Simulation summary

HSE06 run on BaNiZrS3 (space group Cmcm) finished: calculated lowest direct bandgap = 0.31 eV, calculated Eg (with SOC) = 0.31 eV, calculated direct band gap with SOC = 0.31 eV
r²SCAN+rVV10 run on OsSe2 (space group C2/m, #12) finished: energy above the ground-state hull = 66 meV atom⁻¹, cohesive energy = 4.89 eV/atom, ρ = 9.18 g cm⁻³, spin-orbit-corrected formation energy per atom = -0.214 eV/atom; vs observed: OsSe2 (Pa-3): cohesive energy = 4.42 eV per atom (heats of formation), formation enthalpy = -136 kJ/mol, or -0.4698 eV/atom (powder, 298 K, torsion effusion decomposition pressures)
r²SCAN+U+rVV10 shifted to the HSE06 gap run on Tl2MnGeBr6 (space group R-3, #148) finished: zero-frequency electronic refractive index = 2.26, high-frequency dielectric constant = 5.11, refractive index at 589 nm = 2.39, Δn (long-wavelength limit) = 0.056, birefringence at 589 nm = 0.063, constringence = 12
r2SCAN run on V3MoFe2 (space group Cmmm) finished: nearest-neighbour V–Fe distance = 2.55 angstrom, nearest-neighbour V–Mo distance = 2.57 angstrom
r²SCAN + SOC run on TaFeCoIn (space group F-43m, #216) finished: orbital magnetic moment of iron with spins along c = 0.058 μB, orbital magnetic moment of cobalt with spins along c = 0.083 μB, μ_orb of Fe (spins ∥ a) = 0.058 μB, μ_orb of Co (spins ∥ a) = 0.080 μB
r²SCAN+rVV10 shifted to the HSE06 gap run on RbCrP2Se5S2 (space group C2, #5) finished: calculated absorption edge offset above Eg = 0.00 eV, absorption threshold for vertical transitions at α = 10 μm⁻¹ = 2.94 eV, α at 589 nm (direct transitions only) = 0.00 per μm, ideal solar cell efficiency for a 0.5 μm thick absorber with direct absorption only = 8.7 %
r²SCAN+U+rVV10 shifted to the HSE06 gap run on Na2PbMnBr6 (space group R3, #146) finished: zero-frequency electronic refractive index = 1.96, high-frequency dielectric constant = 3.83, refractive index at 589 nm = 2.03, Δn (long-wavelength limit) = 0.005, birefringence at 589 nm = 0.003, constringence = 19
r2SCAN run on Ni5B2 (space group C2/c, #15) finished: C44 = 118 GPa, C55 = 135 GPa, C66 = 70.5 GPa, C15 = 3.0 GPa, C25 = -4.4 GPa, C35 = 8.1 GPa